Computed values

## Bi3AsSe6 [R3m]
MACE-MPA-0+D3(BJ) (machine-learned potential) results
remark: without LO-TO splitting
top zone-centre optical mode: 217 cm⁻¹

## CsLiS [P4/nmm]
PET-OMAD-S (machine-learned potential) results
remark: without LO-TO splitting
top zone-centre optical mode: 372 cm⁻¹

## Sc2PbS4 [R-3m]
LDA results
remark: without LO-TO splitting
top zone-centre optical mode: 319 cm⁻¹

## RbGeAs [P3m1]
PBEsol results
remark: without LO-TO splitting
top zone-centre optical mode: 251 cm⁻¹

## Mg3Nb2O8 [R-3m]
PBEsol results
remark: without LO-TO splitting
top zone-centre optical mode: 850 cm⁻¹

## MnAl2Si [P63/mmc]
PBEsol results
remark: without LO-TO splitting
top zone-centre optical mode: 411 cm⁻¹

## MoNiAu2 [P4mm]
PET-OMat-S (machine-learned potential) results
remark: without LO-TO splitting
top zone-centre optical mode: 237 cm⁻¹

## PtSe [R3m], +2% equibiaxial strain in (0001)
PBEsol results
remark: without LO-TO splitting
top zone-centre optical mode: 224 cm⁻¹

## rhombohedral LAO, -4.5% (0001) biaxial strain, out-of-plane dimension fixed
r2SCAN+D3(BJ)-ATM results
remark: without LO-TO splitting
top zone-centre optical mode: 811 cm⁻¹

## VO (vanadium monoxide) [P4/nmm], shear strain of +0.75% between the [100] and [001] directions
MACE-MPA-0 (machine-learned potential) results
remark: doubtful: it relaxed to a cell whose proportions differ from the given one's by over 8%; without LO-TO splitting
top zone-centre optical mode: 296 cm⁻¹

## trigonal lithium niobate, +1% equibiaxial strain in (11-20)
PBEsol results
remark: without LO-TO splitting
top zone-centre optical mode: 871 cm⁻¹
experimental value: unstrained LiNbO3 (R-3): highest zone-centre phonon = 738 cm⁻¹ (powder, Raman scattering)

## K2Mg2Si2O7 [P-31m], at 1.5 GPa
HSE06 results
remark: without LO-TO splitting
top zone-centre optical mode: 948 cm⁻¹